Calculated properties

Compound	Space group	Functional	Cell volume per atom [Å^3/atom]	measured
insoluble anhydrite (calcium sulfate)	-	r2SCAN0	12.5	volume 12.71 Å³/atom (diffraction)
U4O11	Cmmm	r2SCAN+U	14.9	-
lanthanum iodide	P-62m	GGA-PBEsol	58.6	-
SrAl2Te4	I422	r2SCAN+rVV10	33.0	-
MnPd(CN)2	R-3m	r2SCAN meta-GGA	12.5	-
AuIBr	P-1	optB86b-vdW	30.5	-
Ba3Sn2O6(OH)2	P1	r2SCAN+rVV10	13.7	-
LiMgPdGe	F-43m	GGA-PBE	15.4	-
SrCu2O2	I4/mmm	r2SCAN meta-GGA	25.1	-
lithium tetrafluoroborate	I-4	r2SCAN meta-GGA	14.7	LiBF4 (P3121): volume 12.67 Å³/atom (200 K, diffraction)
ZrIn3	I4/mmm	r2SCAN meta-GGA	22.4	-
KLiMn2Si4O12	C2/m	r2SCAN+U	11.8	volume 11.74 Å³/atom (diffraction)
MgCdSe2	Pmc21	r2SCANh	27.4	-
zirconium monobromide	P3m1	GGA-PBE	27.9	ZrBr (R-3m): volume 24.86 Å³/atom (diffraction)
Sr4Fe3PtO12	Im-3m	GGA-PBE	11.8	-
Pb2MgO2Cl2	I4/mmm	HSE06 hybrid DFT	19.1	-